According to DFT-r2SCAN, orthorhombic AgTeS2 [Pmn21] has a volume of 24.9 Å³ per atom.

According to r²SCAN+D3(BJ), monoclinic C28H18N2O2 [P21/c] (at 1.5 GPa) has a volume of 8.5 Å³ per atom. Experimentally, C28H18N2O2 (P21/c) at ambient pressure has a volume of 9.75 Å³/atom (296 K, diffraction).